Q: What does GW (G0W0 from PBE) give for In3P2As (space group P3m1, trigonal)?
A: The theoretical energy gap is 0.7 eV.

Task: estimate the DFT-PBEsol result for VNbO4 (space group Cmmm) (on the lattice of CrNbO4).
Answer: theoretical energy gap 0.0 eV

Task: estimate the PW91 result for a 2D sheet of MoReS4 (at the lattice parameters of MoReSe4).
Answer: theoretical energy gap 0.0 eV

Task: estimate the TPSS result for Ta2GeTe (space group Imm2, orthorhombic) (-1.5% equibiaxial strain in (010)).
Answer: theoretical energy gap 0.0 eV

Task: estimate the B3LYP result for ScGe2SbTe5 (space group P3m1, trigonal) (-1.6% equibiaxial strain in (0001)) (remark: doubtful: the step to a band edge, which was taken from another method's bands, may not hold here).
Answer: theoretical energy gap 1.1 eV

Task: estimate the DFT-PBE result for a 2D sheet of Cd2PCl (uniaxial ΔL/L_0 = +1.6% along the in-plane direction orthogonal to a shortest lattice vector).
Answer: theoretical energy gap 0.0 eV

Task: estimate the DFT-PBE result for MgZnSSe (space group P3m1, trigonal).
Answer: theoretical energy gap 1.9 eV

Task: estimate the PBE+D4 result for InGa2AlSe4 (space group P3m1, trigonal).
Answer: theoretical energy gap 0.8 eV

Q: What does DFT-r2SCAN give for ZrTiH2 (space group Pmmm) (+1% uniaxial strain along [010])?
A: The theoretical energy gap is 0.0 eV.

Q: What does HSE06@PBE give for CaB2PtO6 (space group R-3)?
A: The theoretical energy gap is 3.9 eV.

Task: estimate the DFT-PBE result for TaAsO5 (space group Pnma, orthorhombic) (shear strain of +1.2% between the [100] and [001] directions).
Answer: theoretical energy gap 3.1 eV

Task: estimate the GW (G0W0 from PBE) result for WMoS4 (space group P-6m2) (-2% uniaxial strain along [11-20]).
Answer: theoretical energy gap 1.2 eV
As measured, unstrained WMoS4 (alloy, P63/mmc) has a band gap of 1.4 eV (photoluminescence at ambient conditions).

Q: What does HSE06@PBE give for In6P5As (space group C222, orthorhombic)?
A: The theoretical energy gap is 0.9 eV.

Task: estimate the non-SCC DFTB (tight binding) result for w-BN (+1.6% biaxial strain parallel to (10-10), zero out-of-plane strain).
Answer: theoretical energy gap 8.3 eV
Experiment gives unstrained BN (hexagonal, P63/mmc) a band gap of 5.8 eV (298 K).

Q: What does DFT-PBEsol give for ZrRuN2 (space group R-3m, rhombohedral) (+2% equibiaxial strain in (0001))?
A: The theoretical energy gap is 0.5 eV.

Task: estimate the rev-vdW-DF2 result for SnHfO4 (space group P-42_1m, tetragonal) (under uniaxial strain of +3% in the [110] direction).
Answer: theoretical energy gap 2.4 eV

Q: What does DFT (LDA) give for SrTiO3 (space group Amm2) (+1.6% uniaxial strain along [100]) (remark: doubtful: the cell may not be fully relaxed)?
A: The theoretical energy gap is 1.8 eV.
Experimentally, unstrained SrTiO3 (perovskite, Pm-3m) has a band gap of 3.25 eV (ellipsometry).

Q: What does GW (G0W0 from PBE) give for GaBN2 (space group R3m, rhombohedral) (at 20 GPa)?
A: The theoretical energy gap is 4.0 eV.

Task: estimate the HSE06@PBE result for BiTaO4 (space group Cmmm, orthorhombic).
Answer: theoretical energy gap 3.1 eV
In the lab, BiTaO4 (phase not stated) shows a band gap of 2.6 eV.

Q: What does DFT-PBEsol give for Hf2Zr3Ga (space group P-6m2, hexagonal)?
A: The theoretical energy gap is 0.0 eV.

Q: What does HSE06@PBE give for SnGe2Si3N8 (space group Pm) (+2% uniaxial strain along [001])?
A: The theoretical energy gap is 3.6 eV.

Q: What does HSE06@PBE give for α-WO3 (space group P4/nmm, tetragonal) (under uniaxial strain of +3% in the [110] direction, other dimensions fixed)?
A: The theoretical energy gap is 2.1 eV.
Measurements on unstrained WO3 (P21/c) find a band gap of 2.72 eV.

Task: estimate the PW91 result for Hg2ZnSe3 (space group C2, monoclinic).
Answer: theoretical energy gap 0.7 eV

Q: What does HSE06@PBE give for PbTeO3 (space group P2_1/m, monoclinic) (under uniaxial strain of +2% in the [010] direction)?
A: The theoretical energy gap is 3.4 eV.